DFT results

r²SCAN+rVV10 predicts that Ba2CaCu2Si2 (P-3m1) has a calculated energy gap of 0.0 eV. HSE predicts that InGaN2 (C222) has a calculated energy gap of 1.1 eV. When In0.5Ga0.5N (alloy, wurtzite, P63mc) is measured, the band gap is 1.75 eV (film, 295 K, optical absorption). r²SCAN predicts that Na3Mo8N12 (C2/m) has a calculated energy gap of 0.0 eV. HSE gives Nd28C2O41 (P-3) (remark: 4f levels left out) a calculated energy gap of 5.1 eV.